Calculated properties

r2SCAN predicts that Co1 Cu1 Mg1 in #115 has a volume of 13.7 Å³ per atom.
r2SCAN predicts that Al5 Co4 Li1 Mn5 N20 P5 in #82 has a volume of 10.3 Å³ per atom.
PBEsol gives C5 Co2 Ti5 Zn1 in #123 a volume of 10.4 Å³ per atom.
r2SCAN+U gives Ni1 O5 Rh1 Sc1 in #9 a volume of 10.4 Å³ per atom.
HSE06 predicts that Co1 Cs2 Fe2 O6 in #8 has a volume of 19.6 Å³ per atom.
r2SCAN+U gives Ni1 O4 Sc2 in #91 a volume of 11.7 Å³ per atom.
r2SCAN+rVV10 gives Mn2 Sn1 in #225 a volume of 21.5 Å³ per atom. In the lab, Mn2 Sn1 (P63/mmc) shows a volume of 15.23 Å³/atom (diffraction).
r2SCAN predicts that Ir1 O3 Ru1 in #6 has a volume of 11.0 Å³ per atom.
r2SCAN predicts that Ru1 Sb1 Tc5 in #11 (non-spin-polarized) has a volume of 16.1 Å³ per atom.
r2SCAN predicts that Bi1 Mn1 O5 Si1 in #15 has a volume of 11.9 Å³ per atom.
r2SCAN gives Cr7 Ga4 Pd1 in #123 a volume of 13.6 Å³ per atom.
r2SCAN predicts that Al4 As4 Ca1 S1 in #156 has a volume of 23.0 Å³ per atom.
r2SCAN predicts that Al2 Hf1 Nd1 in #164 has a volume of 21.8 Å³ per atom.
r2SCAN predicts that As1 Cr1 in #129 has a volume of 16.7 Å³ per atom. Experiment gives As1 Cr1 (Pnma) a volume of 15.57 Å³/atom (diffraction).
r2SCAN+rVV10 predicts that SnMoSe5 in P1 has a volume of 24.9 Å³ per atom.
r2SCAN+rVV10 gives Pt1 Te4 Ti2 in #8 a volume of 25.3 Å³ per atom.